Ba2PbSnF8 (P4mm) by PBE+D3(BJ) -> calculated electronic band gap 3.4 eV
ordered Sn0.5Ge0.5Sb2Se4 (Cm), -3% biaxial strain in the (010) plane by PBEsol -> E_strain 16.23 meV per atom, average in-plane stress (tensile positive) -3.392 GPa
MnFe4Co3 (Cmm2), -0.75% biaxial strain in the (001) plane by PBE -> total magnetic moment per atom 2.1 μB/atom
CoPd2Si6 (P-3m1) by PBE -> V/N 15 Å³ per atom
Ga3AlN3P (P3m1) by PET-MAD-S 1.6 (machine-learned potential) -> G_VRH 73.06 GPa, Hill-averaged Young's modulus 187.3 GPa, elastic stiffness coefficient c11 226.4 GPa, elastic stiffness coefficient c12 91.90 GPa, elastic stiffness coefficient c13 85.94 GPa, elastic stiffness coefficient c33 317.7 GPa
Tl2CO (P3m1) by SevenNet-l3i5 (machine-learned potential) -> elastic stiffness coefficient c44 23.27 GPa, Voigt-Reuss-Hill Poisson ratio ν_VRH 0.335, polycrystalline P-wave velocity 3.257 km/s, transverse acoustic velocity vT in polycrystalline form 1.621 km/s, Debye temperature ΘD from the average sound velocity 203.3 K
LaYAl2O6 (R32), +2.4% biaxial strain in the (0001) plane by PBEsol (remark: without LO-TO splitting) -> highest Γ-point phonon frequency 709 cm⁻¹
SrO (P63/mmc) by PBE+D3(BJ) -> formation energy per atom -2.8 eV/atom; vs expt.: SrO (Fm-3m): formation enthalpy = -592 kJ/mol (298 K, Kubaschewski thermochemical tables)